When W3PtS8 in P-6m2 is calculated with GFN1-xTB (tight binding), the cell volume per atom is 17 Å³ per atom.
When monoclinic ordered InP0.75As0.25 in Cm, No. 8 (-0.5% biaxial strain in the (010) plane) is calculated with DFT-PBEsol, the cell volume per atom is 26 Å³ per atom.
When tetragonal AsBrNaY in P4/mmm, No. 123 (-2% biaxial strain in the (001) plane) is calculated with DFT-PBEsol, the cell volume per atom is 24 Å³ per atom.
We ran rev-vdW-DF2 on AlBN2 in Amm2 (at 1 GPa) and found that its cell volume per atom is 10 Å³ per atom.
We ran MACE-MPA-0 (machine-learned potential) on rhombohedral Mg3PbS4 in R3m, No. 160 (at 2 GPa) and found that its cell volume per atom is 25 Å³ per atom.
Experiment gives Ba2CuO6Tl2 (Cmce) a volume of 15.87 Å³/atom (diffraction). When orthorhombic Ba2CuO6Tl2 in Cmce, No. 64 is calculated with PET-MAD-S 1.6 (machine-learned potential), the cell volume per atom is 16 Å³ per atom.
When Sc3InO4Se2 in Amm2 is calculated with MACE-MPA-0 (machine-learned potential), the cell volume per atom is 15 Å³ per atom.
When orthorhombic AuPdSn8 in C222, No. 21 (+2% biaxial strain in the (001) plane) is calculated with DFT-r2SCAN, the cell volume per atom is 25 Å³ per atom.
When rhombohedral Al3Ga4InSb8 in R3m, No. 160 (at 4 GPa) is calculated with DFT-PBEsol, the cell volume per atom is 28 Å³ per atom.
In experiments on AgNaO (I4/mmm), the volume is 17.43 Å³/atom (diffraction). We ran PBE+D3(BJ) on tetragonal AgNaO in I4/mmm, No. 139 and found that its cell volume per atom is 17 Å³ per atom.
We ran vdW-DF2 on InAl3O6 in C2/m and found that its cell volume per atom is 12 Å³ per atom.
We ran DFT (LDA) on orthorhombic ordered W0.5Mo0.5O3 in Imma, No. 74 (-0.5% biaxial strain in the (100) plane) and found that its cell volume per atom is 13 Å³ per atom.
We ran DFT-r2SCAN on tetragonal Al2GaSb4Tl in P-4m2, No. 115 and found that its cell volume per atom is 31 Å³ per atom.
When tetragonal CuGeInS4 in I-4, No. 82 (-2.4% biaxial strain in the (001) plane) is calculated with CHGNet 0.3.0 (machine-learned potential), the cell volume per atom is 23 Å³ per atom.
When orthorhombic In2PSiW2 in Amm2, No. 38 is calculated with DFT (LDA), the cell volume per atom is 18 Å³ per atom.
In the lab, NiFe (P4/mmm) shows a volume of 11.49 Å³/atom (diffraction). We ran optB88-vdW on NiFe in P-6m2 and found that its cell volume per atom is 11 Å³ per atom.